Simulation summary

| Compound | Space group | measured | Functional | Remark | Maximum zone-center phonon frequency (no LO-TO splitting) [cm-1] |
|---|---|---|---|---|---|
| half-Heusler ZrCoSb | F-43m | - | r2SCAN | without LO-TO splitting | 233 |
| Cs2MnBr4 | Pnma | - | r2SCAN+U+rVV10 | without LO-TO splitting | 245 |
| W2MoSe2S4 | P3m1 | - | r2SCAN+rVV10 | without LO-TO splitting | 435 |
| alpha-Ga | - | highest zone-centre phonon 246 cm⁻¹ (Raman scattering) | r2SCAN | without LO-TO splitting | 242 |